First-principles data

| formula | space group | lab value | theory | remark | result |
|---|---|---|---|---|---|
| B2 BePd | Pm-3m | - | r2SCAN | doubtful | mean Fermi velocity 6.292 10⁵ m/s |
| beta-PdCu | - | - | PBEsol | - | mean Fermi velocity 3.686 10⁵ m/s; Drude plasma energy (mean over directions) 6.059 eV; resistivity times mean free path, ρλ (mean over directions) 8.322 10⁻¹⁶ Ω m² |
| cubic rhenium(VI) oxide | Pm-3m, cubic | plasma energy = 5.5 eV | PBEsol | - | mean Fermi velocity 8.729 10⁵ m/s; Drude plasma energy (mean over directions) 5.845 eV; resistivity times mean free path, ρλ (mean over directions) 12.85 10⁻¹⁶ Ω m² |
| CaGe | Cmcm, orthorhombic | - | r2SCAN | doubtful | mean Fermi velocity 4.028 10⁵ m/s |